Calculated properties

* Pb2TeSe (P4/mmm): r²SCAN frequency of the highest optical mode at Γ in the computed cell 93.50 cm^-1
* HfZr7C5N3 (Cm): PET-OMat-S (machine-learned potential) transverse sound velocity vt of the polycrystalline aggregate 4.638 km/s, Debye temperature from elastic constants 655.1 K
* InGaAlN3 (Imm2), V_In⁰ defect, 30-atom cell: GGA-PBE total spin magnetic moment of the cell 3 μ_B, max. atomic spin moment ms 0.653 μ_B
* Sn2CGe (P-4m2), Al substituting for Sn, 1 in 16: r²SCAN lattice constant a 3.884 Å, lattice parameter c 5.699 Å, mean distance between the dopant and its 4 nearest neighbours 2.279 Å, change in average atomic volume -1.787 %
* TaNb3C2N2 (Pmm2): GGA-PBEsol density of states within about 0.4 eV of the Fermi energy 0.522 states/eV per atom
* SnSiO4 (Pmn21): PBEsol+D3(BJ) computed band-gap energy 1.67 eV
* rock-salt SnAs (Fm-3m), (001) surface, 11.4 Å film: GGA-PBE workfunction 4.54 eV
* Li2AuGa(110) (F-43m), 4.4 Å film: LDA (remark: doubtful) workfunction 3.32 eV
* MoAl5(10-10) (P6322), 12.8 Å film: GGA-PBEsol workfunction 4.11 eV
* GaAlPAs (R3m), V_As⁰ defect, 28-atom cell, from the pure elements: SevenNet-0+D3(BJ) (machine-learned potential) defect formation enthalpy ΔHf 3.03 eV
* AgAl6 (C2/m), Al_Ag⁰ defect, 28-atom cell: GGA-PBEsol average displacement of first-nearest-neighbor atoms away from the defect site -0.010 Å, maximum host-atom displacement 0.029 Å
* barium iodide (BaI2) (Pnma): LDA average volume per atom 38.5 Å3/atom [observed: volume = 42.18 Å³/atom (diffraction)]
* Hf3Zr2S10 (C2/m), 2D form, 1 layer: rev-vdW-DF2 formation energy per atom -1.66 eV/atom
* NiCuAl3 (P3m1), Co_Ni defect, 16.7% Co: LAK (remark: doubtful: the k-mesh, or the interpolation on it, may be too coarse) density of states within about 0.4 eV of the Fermi energy 0.196 states/eV per atom
* In2Ga3AlSbAs5 (Cm), Ge_In defect (next to 2 As and 2 Sb), 1 in 6: GGA-PBEsol lattice constant a 15.37 Å, b 4.137 Å, lattice parameter c 9.908 Å, mean distance between the dopant and its 4 nearest neighbours 2.541 Å, change in average atomic volume -0.675 %
* FeB-type TiSi (Pnma): LDA density of states within about 0.4 eV of the Fermi energy 0.414 states/eV per atom